First-principles data

[hybrid DFT (HSE06)] CsIO3 in Pmn21: calculated band gap = 4.48 eV; vs lab value: CsIO3 (R3m): band gap 4.2 eV (powder)
[HISS+SOC] Pb2HgS3 in C2/m: calculated band gap = 1.30 eV
[hybrid DFT (HSE06)] YAuAgIn, (110) film, about 10 Å thick, with Cu for the outermost Ag: calculated band gap = 0.00 eV
[DFT (r2SCAN)] CrAu8Ag2 in P-1, (001) surface, 15.1 Å film (remark: not the ground state): calculated band gap = 0.00 eV
[DFT (r2SCAN)] In2AlAs3 in Cmc21: calculated band gap = 0.83 eV
[hybrid DFT (HSE06)] Y2Co2Zn in Immm, (100) surface, 6.1 Å film: calculated band gap = 0.00 eV
[DFT (r2SCAN)] Ir2RhAl8, (001) film, about 11 Å thick (on the ordered crystal's own axes), with Ti for the outermost Al: calculated band gap = 0.00 eV
[DFT (r2SCAN)] orthorhombic LaPdZn2Si in Imm2: calculated band gap = 0.00 eV
[HSE03] CoPt, (10-10) film, ~9 Å thick, outermost Pt replaced by Al: calculated band gap = 0.00 eV
[DFT (r2SCAN)] Zr3PtCu2Al3 in P-62m: calculated band gap = 0.00 eV
[DFT-PBEsol] (010)-oriented monoclinic Ca3Zn2Si4 surface in C2/m, 6.1 Å thick film: calculated band gap = 0.00 eV
[DFT (r2SCAN)] NbW, (111) film, ~7 Å thick, outermost Nb replaced by Ta: calculated band gap = 0.00 eV
[HSE06+D3(BJ)] trigonal zinc indium selenide in P3m1: calculated band gap = 0.75 eV; vs lab value: ZnIn2Se4 (phase not stated): band gap 1.82 eV (single crystal, photoelectric measurements)
[HSEsol] monoclinic SbS2 in C2/m, sheet, layer count 4: calculated band gap = 1.64 eV
[hybrid DFT (HSE06)] tetragonal Ni2AgAl3 in P4/mmm: calculated band gap = 0.00 eV
[DFT (LDA)] (010)-oriented orthorhombic strontium trisulfide surface in Aea2, 8.1 Å thick film: calculated band gap = 1.39 eV
[hybrid DFT (HSE06)] (110)-oriented monoclinic V10Co surface in C2/m, 7.7 Å thick film: calculated band gap = 0.00 eV
[optB88-vdW] MoReS4 in Pc: calculated band gap = 0.00 eV
[HSE12s] (001)-oriented orthorhombic Cu2InSn surface in Pmmn, 14.3 Å thick film: calculated band gap = 0.00 eV
[HISS] (010)-oriented orthorhombic Ba3Ge4 surface in Immm, 10.0 Å thick film: calculated band gap = 0.00 eV
[HSE12s] monoclinic tungsten dioxydichloride in Cc, sheet, layer count 3: calculated band gap = 3.29 eV; vs lab value: bulk WO2Cl2 (Cc): band gap 2.8 eV (UV-vis diffuse reflectance)
[vdW-DF2] (10-10)-oriented rhombohedral Mg2Au4CuSn surface in R-3m, 5.3 Å thick film: calculated band gap = 0.00 eV
[HISS] (10-11)-oriented hexagonal tungsten dinitride surface in P6_422, 15.8 Å thick film: calculated band gap = 1.27 eV
[HSEsol] SrNiGe2 in Cmmm, (100) surface, 10.3 Å film: calculated band gap = 0.00 eV